Simulation summary

[GGA-PBEsol] ordered Ta₀.₅Nb₀.₅Si₀.₅Ge₀.₅ (Pmm2, #25): cell volume per atom = 16.1 A^3/atom
[GGA-PBE] VAg₃ (Pm3̄m, #221), under uniaxial strain of -1% in the [111] direction: cell volume per atom = 17.6 A^3/atom
[r²SCAN] YGa₃ (Pm3̄m, #221): cell volume per atom = 19.1 A^3/atom
[r²SCAN] SiSn (Pmma): cell volume per atom = 26.9 A^3/atom
[PET-OMat-S (machine-learned potential)] CuCo5Te8 (F-43m): cell volume per atom = 21.6 A^3/atom
[Buckingham (force field)] TiO₂ (P6₂22, #180): cell volume per atom = 21.4 A^3/atom; vs observed: TiO2 (P42/mnm): volume 10.40 Å³/atom (diffraction)
[LAK] SiO2 (C2221), +1% uniaxial strain along [001]: cell volume per atom = 14.8 A^3/atom; vs observed: unstrained SiO2 (C2221): volume 15.08 Å³/atom (diffraction)
[PBE+U] Na₃GdI₆ (C2, #5): cell volume per atom = 41.6 A^3/atom
[PET-MAD-S 1.6 (machine-learned potential)] InGa₃Al₂N₆ (P3m1, #156), biaxially strained by +1.2% in the (0001) plane: cell volume per atom = 11.9 A^3/atom
[PBE+D3(BJ)] ordered W₀.₇₅Mo₀.₂₅SeTe (Pmm2, #25), biaxially strained by -1.5% in the (010) plane: cell volume per atom = 21.7 A^3/atom
[r²SCAN] ordered NiGe₀.₂₅Si₀.₇₅ (R3, #146), biaxially strained by +1% in the (0001) plane: cell volume per atom = 11.6 A^3/atom
[vdW-DF2] alpha-ZrNCl: cell volume per atom = 21.0 A^3/atom; vs observed: ZrNCl (R-3m): volume 17.29 Å³/atom (diffraction)